Task: estimate the DD-r2SCANH with spin-orbit coupling result for LiGe<sub>2</sub>N<sub>3</sub> in Cmc2<sub>1</sub>.
Answer: calculated electronic band gap 5.07 eV
Experiment gives it a band gap of 4.16 eV.

Q: What does r2SCAN+rVV10 give for LiMn<sub>2</sub>Zn<sub>2</sub>P<sub>3</sub> in Cm?
A: The net magnetization is 0.00 μB/atom.

Q: What does r²SCAN give for KAgF<sub>3</sub> in Pm-3m?
A: The mass density is 4.21 g/cc, the decomposition energy ΔE<sub>d</sub> (compound minus competing phases) is 6 meV/atom, the E<sub>coh</sub> per atom is 3.31 eV per atom and the density of states at the Fermi level is 0.27 per eV per atom.

Task: estimate the r2SCAN+rVV10 result for RhGeAs in Pmn21.
Answer: calculated electronic band gap 0.00 eV

Q: What does r2SCAN+rVV10 give for CsAuSe<sub>3</sub> in C2/c (remark: the crystal is unstable)?
A: The energy released on O<sub>2</sub> uptake is 3.03 eV per molecule.

Task: estimate the PBE result for PrAuGe in P6<sub>3</sub>mc.
Answer: mass density 9.71 g/cc, decomposition energy ΔE<sub>d</sub> (compound minus competing phases) -104 meV/atom and density of states at the Fermi level 0.27 per eV per atom

Task: estimate the r²SCAN result for orthorhombic Ag<sub>2</sub>SO<sub>4</sub>.
Answer: V/N 13.7 Å^3/atom
In the lab, Ag2SO4 (Fddd) shows a volume of 13.40 Å³/atom (diffraction).

Q: What does r2SCANh give for La<sub>2</sub>H<sub>4</sub>Te in P-3m1?
A: The calculated electronic band gap is 1.59 eV.